- CsSbSTe (R3m, rhombohedral): DFT (r2SCAN) volume per atom 34 Å³/atom
- wurtzite gallium(III) phosphide (P6_3mc, hexagonal), under 2 GPa pressure: DFT (r2SCAN) volume per atom 20 Å³/atom [measured: GaP (F-43m) at ambient pressure: volume = 20.24 Å³/atom (diffraction)]
- Mg2V2O7 (magnesium pyrovanadate) (P-1, triclinic), -1% equibiaxial strain in (010): DFT (r2SCAN) volume per atom 12 Å³/atom [measured: unstrained Mg2V2O7 (P-1): volume = 12.13 Å³/atom (diffraction)]
- Hf4AgCu (P4/mmm, tetragonal): DFT (PBEsol) volume per atom 19 Å³/atom
- Ca6PtAg (Amm2, orthorhombic), uniaxial strain ε = +2.25% along [010]: rev-vdW-DF2 volume per atom 32 Å³/atom
- half-Heusler HfPdSn (F-43m), -2.4% biaxial strain in the (111) plane: DFT (PBEsol) volume per atom 20 Å³/atom [measured: unstrained HfPdSn (F-43m): volume = 20.83 Å³/atom (diffraction)]
- CaC2 (calcium acetylide) (P4_2/mnm, tetragonal): rev-vdW-DF2 volume per atom 17 Å³/atom [measured: CaC2 (P-1): volume = 16.32 Å³/atom (diffraction)]
- Na2HfWO6 (R-3): DFT (PBEsol) volume per atom 12 Å³/atom
- Zr2SSeTe2 (P3m1, trigonal), -2% equibiaxial strain in (0001): DFT (LDA) volume per atom 24 Å³/atom
- InGaAl2P3Sb (Cm, monoclinic): DFT (PBEsol) volume per atom 23 Å³/atom
- CaLaSi2 (Amm2): DFT (PBEsol) volume per atom 24 Å³/atom
- ZnIr2Sn2 (P-3m1): r²SCAN+SOC volume per atom 18 Å³/atom